Calculations on ZrAl2BaO6 [R32, no. 155] (pressure: 4 GPa) with PBE yield an atomic volume of 10.9 Å³/atom. With BLYP, we obtain for wurtzite HgTe [P63mc] an atomic volume of 39.3 Å³/atom. When HgTe (F-43m) is measured, the volume is 33.50 Å³/atom (diffraction). With MACE-MPA-0 (machine-learned potential), we obtain for HfGeN2 [P4/mmm] an atomic volume of 11.9 Å³/atom. Calculations on NbTi3N4 [R-3m, no. 166] (biaxially strained by +4.5% in the (0001) plane) with PBEsol yield an atomic volume of 10.1 Å³/atom. Calculations on ScAg2Mg [Fm-3m, no. 225] with PET-OMat-S (machine-learned potential) yield an atomic volume of 19.3 Å³/atom. With PBEsol, we obtain for Zr6Al2CO [C2/m] (+1.2% biaxial strain in the (001) plane) an atomic volume of 17.5 Å³/atom. With LDA, we obtain for CdPb2Cl6 [I4/mmm, no. 139] an atomic volume of 24.4 Å³/atom. With PBEsol, we obtain for InCaAs [P3m1, no. 156] an atomic volume of 26.7 Å³/atom. Calculations on Co3Fe3Si2 [R3m, no. 160] (biaxially strained by +1% in the (0001) plane) with MACE-MPA-0 (machine-learned potential) yield an atomic volume of 11.2 Å³/atom. With GFN1-xTB (tight binding), we obtain for MoNbS2Se2 [P3m1, no. 156] (biaxially strained by +1.6% in the (0001) plane) an atomic volume of 18.4 Å³/atom. Calculations on SnSb2S2Te2 [I-4m2, no. 119] with AM05 yield an atomic volume of 27.8 Å³/atom. With rev-vdW-DF2, we obtain for CrSe2 [P-3m1] (+0.75% biaxial strain in the (0001) plane) an atomic volume of 19.9 Å³/atom. With CHGNet 0.3.0 (machine-learned potential), we obtain for ordered Si0.5Ge0.5 [P2_1/m, no. 11] an atomic volume of 22.1 Å³/atom. Calculations on Ni3FeMn3O8 [C2/m, no. 12] with PBE+U yield an atomic volume of 10.7 Å³/atom. Calculations on Zn2SnO3 [P6_3mc, no. 186] with PBEsol yield an atomic volume of 13.9 Å³/atom. Calculations on ZnSiS3 [R3c, no. 161] (+2% uniaxial deformation along [0001]) with PET-OMat-S (machine-learned potential) yield an atomic volume of 17.5 Å³/atom.